DFT results

Within PET-OMat-S (machine-learned potential), orthorhombic Fe2MnPdNi4 [Pmmm, orthorhombic] (remark: not the ground state) is found to have a lowest zone-center optical phonon frequency (negative if imaginary) of 106.3 cm^-1. hexagonal WMoSe4 [P-6m2, hexagonal] was studied in GGA-PBEsol, where its computed direct band gap equals 1.294 eV. Experimentally, WMoSe4 (alloy, P63/mmc) has a smallest direct gap of 1.6 eV (80 K, reflectance). Within GGA-PBE, Mg2InN [Cmcm] is found to have a theoretical density of 4.233 g/cm^3, a mean nearest-neighbor separation of 2.340 angstrom, a lattice parameter a of 3.249 angstrom, a b lattice parameter of 20.37 angstrom, a c-axis length of 4.206 angstrom and a mean first-shell distance ⟨R⟩ for the Mg site of 2.150 angstrom. tetragonal NaLiGa2Te4 [I-42m, tetragonal] was studied in GGA-PBEsol, where its theoretical density equals 4.481 g/cm^3 and its mean nearest-neighbor separation equals 2.698 angstrom. Within GGA-PBEsol, triclinic ScTaO4 (scandium orthotantalate) [P-1, triclinic] (+1.5% strain along [100], no Poisson relaxation) is found to have a mean nearest-neighbor separation of 1.990 angstrom, a d_min(Sc–first shell) of 2.081 angstrom and a longest Sc bond length in the first coordination shell of 2.241 angstrom. monoclinic Sc2GaN3 [C2/m, monoclinic] was studied in GLLB-SC, where its computed direct band gap equals 2.646 eV. Within SevenNet-0 (machine-learned potential), trigonal In3GaP4 [P3m1, trigonal] (+2% uniaxial deformation along [1-100]) is found to have an energy relative to the unstrained structure of 2.383 meV atom⁻¹ and a uniaxial normal stress (compression negative) of 1.555 GPa. hexagonal SbTaBi2F2 [P-6m2, hexagonal] was studied in PBE+D3(BJ), where its near-Fermi-level density of states (DOS, window half-width ≈ 0.2 eV) equals 0.370 states/eV per atom. Within PBE+D3(BJ), rhombohedral Sb2Se2Te [R-3m, rhombohedral] (-0.5% uniaxial deformation along [1-100]) is found to have a lattice parameter a of 4.095 angstrom, a c-axis length of 28.63 angstrom, a theoretical density of 6.317 g/cm^3, a mean nearest-neighbor separation of 2.876 angstrom, a d_min(Te–first shell) of 3.131 angstrom and a longest Te bond length in the first coordination shell of 3.131 angstrom. Measurements on unstrained Sb2Se2Te (hexagonal, R-3m) find a = 4.12, c = 29.5 Å (single crystal, approximate, end of single-phase solid solution range). Within rev-vdW-DF2, monoclinic SnGe3Se4 [Cm, monoclinic] is found to have a computed direct band gap of 0.206 eV. Within GGA-PBE, orthorhombic Ru2Cl3Br3 [Amm2, orthorhombic] (under biaxial strain of +0.8% in the (001) plane) is found to have a near-Fermi-level density of states (DOS, window half-width ≈ 0.2 eV) of 0.796 states/eV per atom. GeSi2O6 [C2] (-0.8% biaxial strain in the (001) plane) was studied in HSE06@PBE, where its computed band gap E_g equals 6.72 eV. Within GGA-PBE, hexagonal TaNbC2 [P-6m2, hexagonal] (+1% uniaxial deformation along [11-20]) is found to have an atomic volume of 13.2 A^3/atom. Within GGA-PBEsol, Ti4W3IrSi8 [Pm] (at 4 GPa) is found to have a computed band gap E_g of 0.00 eV. trigonal CdZnSe2 [P3m1, trigonal] (under 4 GPa) was studied in PW91 (remark: without LO-TO splitting), where its highest optical phonon frequency at Γ equals 233 cm^-1. Within SevenNet-l3i5 (machine-learned potential), rock-salt InN [Fm-3m] is found to have an atomic volume of 13.1 A^3/atom. When InN (P63mc) is measured, the volume is 15.39 Å³/atom (diffraction). Within GGA-PBEsol, trigonal Ga3P2Sb [P3m1, trigonal] is found to have a ΔE_f of -0.24 eV/atom. β-Zr2N2S (+3% strain along [1-100], no Poisson relaxation) was studied in LDA, where its mean nearest-neighbor separation equals 2.262 angstrom, its d_min(Zr–first shell) equals 2.130 angstrom and its longest Zr bond length in the first coordination shell equals 2.149 angstrom. Within r²SCAN, NiRu [Pm-3m] (at 1.5 GPa) is found to have a near-Fermi-level density of states (DOS, window half-width ≈ 0.2 eV) of 1.037 states/eV per atom and a mean magnitude of the group velocity on the Fermi surface of 4.758 10⁵ m/s. Within SevenNet-0 (machine-learned potential), CoNi3Pt8 [Pm-3m] is found to have a polycrystalline shear modulus in the Voigt-Reuss-Hill approximation of 21.56 GPa, an E_VRH of 62.54 GPa, a C11 of 266.3 GPa, a C12 of 183.8 GPa, a C44 of 13.53 GPa and a Poisson's ratio (Hill) of 0.451. monoclinic BiSbSeTe2 [C2/m, monoclinic] (under biaxial strain of +1.6% in the (100) plane, other dimensions fixed) was studied in LDA, where its computed band gap E_g equals 0.00 eV. Within GGA-PBEsol, a sheet of WSSe (+1.5% uniaxial strain along a shortest lattice vector) is found to have a computed band gap E_g of 1.76 eV. orthorhombic KCuZrS3 [Cmcm, orthorhombic] (under biaxial strain of +2% in the (100) plane, other dimensions fixed) was studied in LDA, where its harmonic mean of the directional hole effective masses equals 0.448 m_e, its energy relative to the unstrained structure equals 6.569 meV atom⁻¹ and its direction-averaged in-plane stress σ_ip (positive for tension) equals 2.517 GPa. PdIn [Pm-3m] was studied in LAK, where its atomic volume equals 18.8 A^3/atom.